When intermetallic HfFeHg₄ (F4̄3m) is calculated with mBEEF, the cell volume per atom is 20 Å^3/atom. We ran rVV10 on C₁₄H₈S₂ (P2₁/c) (at 8 gigapascals) (remark: doubtful: the cell isn't fully relaxed) and found that its calculated smallest valence-to-conduction band gap at the same k-point is 1.777 eV. When RbLiPtF₆ (rubidium lithium platinum fluoride) (P3̄1c) is calculated with DFT (r2SCAN), the formation enthalpy is -2.3 eV/atom. When unstrained GaTe (C2/m) is measured, the volume is 29.94 Å³/atom (diffraction). We ran DFT (LDA) on NaCl-type GaTe (uniaxially strained by +0.5% along [110]) and found that its cell volume per atom is 24 Å^3/atom. We ran MACE-MPA-0+D3(BJ) (machine-learned potential) on Ga1 O3 Sb1 (P4mm) and found that its min. optical phonon freq. at Γ (imag. as negative) is -113.7 cm^-1. When TiCoGe (P63/mmc) is calculated with TM, the formation enthalpy is -0.6 eV/atom. When intermetallic FePd₂Ag (P4/mmm) is calculated with DFT-PBEsol, the lattice parameter along the a axis is 2.764 Å, the lattice constant c is 7.524 Å, the calculated density is 10.88 g/cm³ and the mean NN distance is 2.638 Å. We ran DFT (LDA) on Mn₂Co₄AlGe (manganese cobalt aluminum germanide) (P4/mmm) (uniaxially strained by -1.5% along [001]) and found that its net magnetization is 1.1 Bohr magnetons per atom. We ran PET-MAD-S 1.6+D3(BJ) (machine-learned potential) on C2 Li1 N3 (Cmcm) (remark: without LO-TO splitting) and found that its highest-frequency Γ mode without LO–TO splitting is 2375 cm^-1. When C14H8Hg2I4S6 (P-1) (+0.75% biaxial strain in the (001) plane) is calculated with r²SCANh, the calculated smallest valence-to-conduction band gap at the same k-point is 2.730 eV. We ran hybrid DFT (HSE06) on Al3 As4 B2 Sb1 (Cm) and found that its calculated band gap Eg is 1.4 eV. When Ta4CrC4 (I4/m) (on the lattice of Ta4NbC4) is calculated with DFT (r2SCAN), the mean NN distance is 2.085 Å and the mean Cr-site bond distance (CN = 4) is 2.183 Å. When Ag1 La2 Li1 O2 S2 (P4̄m2) is calculated with DFT (r2SCAN), the cell volume per atom is 18 Å^3/atom. When intermetallic Ir₅Co (Amm2) (↑↑ spin arrangement) is calculated with DFT-PBEsol (remark: doubtful), the net magnetization is 0.2 Bohr magnetons per atom. We ran DFT (r2SCAN) on intermetallic Pt₅Zn₃ (Cmmm) (uniaxially strained by -1% along [001]) and found that its electronic density of states near the Fermi level (within about 0.2 eV) is 0.520 states/eV per atom, its E_strain is 0.615 meV atom⁻¹ and its uniaxial stress σ (positive in tension) is -1.287 GPa. When BiP (R3m) (at 0.5 GPa) is calculated with DFT-PBEsol, the enthalpy difference with respect to the C2/m structure is -24.77 meV atom⁻¹. Measurements on unstrained Ba3SrNb2O9 (P63/mmc) find a volume of 16.33 Å³/atom (diffraction). We ran DFT-PBEsol on Ba₃SrNb₂O₉ (barium strontium niobium oxide) (P6₃/mmc) (+3% equibiaxial strain in (0001)) and found that its cell volume per atom is 17 Å^3/atom. We ran hybrid DFT (HSE06) on Cr1 O8 Rb1 S2 (P3̄) (under +2.4% shear between [0001] and [11̄00]) and found that its maximum spin magnetic moment on a single atom is 2.850 μB, its E_strain is 0.514 meV atom⁻¹ and its shear stress is 0.477 GPa. Experiment gives WO2 (P21/c) a formation enthalpy of -563 kJ/mol (298 K). We ran DFT (r2SCAN) on WO₂ (tungsten oxide) (I4₁/amd) and found that its formation enthalpy is -1.9 eV/atom. When Li10 P2 Se12 Si1 (P4₂mc) (ε = +1% along [100], all other strain components zero) is calculated with hybrid DFT (HSE06), the calculated band gap Eg is 2.5 eV. When a sheet of Cs2O is calculated with hybrid DFT (HSE06), the EA is 1.1 eV. We ran DFT (r2SCAN) on Ca₂MnBr₆ (calcium manganese bromide) (R3̄) and found that its maximum spin magnetic moment on a single atom is 4.516 μB. When tetragonal LaVO₄ (I4₁/amd) is calculated with HSE06+BSE (remark: doubtful), the Eb^exc of the direct-exciton ground state is 1.053 eV, the lowest bright exciton energy is 4.081 eV and the RI at 589 nm (incl. excitons) is 2.103. We ran DFT (r2SCAN) on Ga2Al3AsSb4 (Cm) and found that its lattice parameter along the a axis is 22.30 Å, its b is 4.299 Å, its lattice constant c is 6.055 Å, its calculated density is 4.649 g/cm³, its mean NN distance is 2.586 Å and its angle β between the conventional lattice vectors a and c is 105.7 degrees.